{"compound": "SrNb2O6 (strontium metaniobate)", "space_group": "P-31m", "system": "at 7.5 GPa", "method": "MACE-MPA-0 (machine-learned potential)", "volume [Å³/atom]": 14, "expt.": "SrNb2O6 (P21/c) at ambient pressure: volume 13.18 Å³/atom (diffraction)"}
{"compound": "Ba2IrAu", "space_group": "R3m", "system": "+2.4% biaxial strain in the (0001) plane", "method": "DFT-LDA", "volume [Å³/atom]": 35}
{"compound": "fluorite-type platinum dialuminide", "system": "-1% uniaxial strain along [111]", "method": "BEEF-vdW", "volume [Å³/atom]": 18, "expt.": "unstrained PtAl2 (Fm-3m): volume 17.20 Å³/atom (diffraction)"}
{"compound": "NpCl3 (neptunium(III) chloride)", "space_group": "P6_3/m", "method": "HISS", "volume [Å³/atom]": 26, "expt.": "volume 25.36 Å³/atom (diffraction)"}
{"compound": "CaIn2Sb", "space_group": "P4/mmm", "system": "at 3 GPa", "method": "HISS", "volume [Å³/atom]": 25}
{"compound": "C20H8Cl4N2", "space_group": "P2_1/c", "system": "at 2 GPa", "method": "r2SCAN+D3(BJ)", "volume [Å³/atom]": 10, "expt.": "C20H8Cl4N2 (P21/c) at ambient pressure: volume 11.88 Å³/atom (150 K, diffraction)"}
{"compound": "Zr4MoGa", "space_group": "P4/mcc", "method": "DFT (PBEsol)", "volume [Å³/atom]": 20}
{"compound": "LaMn2Sn2", "space_group": "I4/mmm", "method": "r2SCAN meta-GGA", "remark": "not the ground state", "volume [Å³/atom]": 24}